Q: What does r²SCAN+D3(BJ) give for a neutral Mg vacancy (site 4 of 5) in anti-B-sesquioxide-type Mg3N2 (C2/m) (45-atom cell)?
A: The calculated largest energy gap near the Fermi level is 1.865 eV and the calculated HOMO-LUMO energy gap ΔEHL is 0.000 eV.
Measurements on undoped Mg3N2 (anti-bixbyite, Ia-3) find a band gap of 2.8 eV.

Task: estimate the LDA result for a molybdenum substitutional on tantalum in M'-yttrium orthotantalate (substitution level 1/4).
Answer: calculated largest energy gap near the Fermi level 2.525 eV and calculated HOMO-LUMO energy gap ΔEHL 0.097 eV
In the lab, YTaO4 (P2/c) shows an optical gap of 5.1 eV (at an unstated temperature, from absorption and luminescence, on a powder).

Task: estimate the HSE result for a calcium substitutional on potassium (site 2 of 2) in Cu2K2GeS4 (#13) (substitution level 1/8).
Answer: calculated largest energy gap near the Fermi level 1.447 eV and calculated HOMO-LUMO energy gap ΔEHL 0.000 eV
As measured, undoped Cu2K2GeS4 (monoclinic) has a band gap of 2.3 eV (single crystal).

Q: What does LDA give for Ti2ZrHf2S10 (#156)?
A: The calculated largest energy gap near the Fermi level is 0.227 eV and the calculated HOMO-LUMO energy gap ΔEHL is 0.227 eV.